[r²SCAN+rVV10] Cd6Sb2Te4Zn (C2/c, monoclinic): E_form = -0.3 eV atom⁻¹
[r²SCAN] B4Co6HfSc (Pmmm, orthorhombic): E_form = -0.5 eV atom⁻¹
[HSE06] BiLiO2 (Ibam, orthorhombic): E_form = -1.5 eV atom⁻¹
[r²SCAN] Ru2ZrSn (Fm-3m): E_form = -0.7 eV atom⁻¹
[r²SCAN] LaN3Ni (C2/m, monoclinic): E_form = -0.6 eV atom⁻¹
[r²SCAN+rVV10] In3S12Sc7 (P-1, triclinic): E_form = -1.8 eV atom⁻¹
[r²SCAN] Cd4Ni3O10 (P21/c): E_form = -1.0 eV atom⁻¹
[r²SCAN] AsCaCs (P4/nmm, tetragonal): E_form = -1.1 eV atom⁻¹
[r²SCAN+rVV10] NbRb3S3Te (Pmc21, orthorhombic): E_form = -1.3 eV atom⁻¹
[r²SCAN] BaLa2Ni3Sn6 (Cmcm): E_form = -0.6 eV atom⁻¹
[r²SCAN] Rb3MnRh2Sn4O14 (P-1): E_form = -1.7 eV atom⁻¹
[r²SCAN] AgO4Rb2Ta (P4/mmm, tetragonal): E_form = -2.1 eV atom⁻¹
[r²SCAN] Cu9In2Sr (P4/mbm, tetragonal): E_form = -0.1 eV atom⁻¹
[r²SCAN+rVV10] indium monoantimonide (R-3m, rhombohedral): E_form = -0.1 eV atom⁻¹; vs experimental value: InSb (F-43m): formation enthalpy = -30.5 kJ/mol
[r²SCAN] AlSiTc (I4mm, tetragonal): E_form = -0.7 eV atom⁻¹
[r²SCAN] C8Lu6Nb3 (P1, triclinic): E_form = -0.6 eV atom⁻¹
[r²SCAN+rVV10] ordered TlBr0.25Cl0.75 (Im-3m, cubic): E_form = -1.1 eV atom⁻¹
[r²SCAN] B5Hf3Pb (R-3m, rhombohedral): E_form = -0.9 eV atom⁻¹
[r²SCAN] In2Mn3Pd2Rh4Sn (Pmmn, orthorhombic): E_form = -0.5 eV atom⁻¹
[rev-vdW-DF2] As8H6Ir8N2RuS10 (P21/c, monoclinic): E_form = -0.5 eV atom⁻¹
[r²SCAN] Ge3Y (P-62m, hexagonal): E_form = -0.3 eV atom⁻¹
[r²SCAN] C2MoO2Ti2 (P63/mmc, hexagonal): E_form = -1.7 eV atom⁻¹
[r²SCAN+rVV10] cupric selenide (P63mc, hexagonal): E_form = -0.2 eV atom⁻¹; vs experimental value: CuSe (α, P63/mmc): formation enthalpy = -39.5 kJ/mol (298.15 K, direct synthesis calorimetry)
[r²SCAN] Ir2PtTi2Zn (C2/m, monoclinic): E_form = -0.9 eV atom⁻¹
[r²SCAN] As4PtTe8Zr8 (R-3m, rhombohedral): E_form = -1.1 eV atom⁻¹
[r²SCAN] NSSc2 (P63/mmc, hexagonal): E_form = -2.1 eV atom⁻¹
[r²SCAN+U] CuMnPO4 (Cmcm): E_form = -2.0 eV atom⁻¹
[r²SCAN] LaO9SbW2 (C2/c, monoclinic): E_form = -2.5 eV atom⁻¹
[r²SCAN] AgSe4TlZn2 (I-42m, tetragonal): E_form = -0.5 eV atom⁻¹
[r²SCAN+rVV10] Mg3N4W (Pm, monoclinic): E_form = -1.1 eV atom⁻¹
[r²SCAN] NaGd2Os5Si5 (P4/nmm): E_form = -0.6 eV atom⁻¹
[r²SCAN] Ni2Rh2As5 (P-6m2): E_form = -0.3 eV atom⁻¹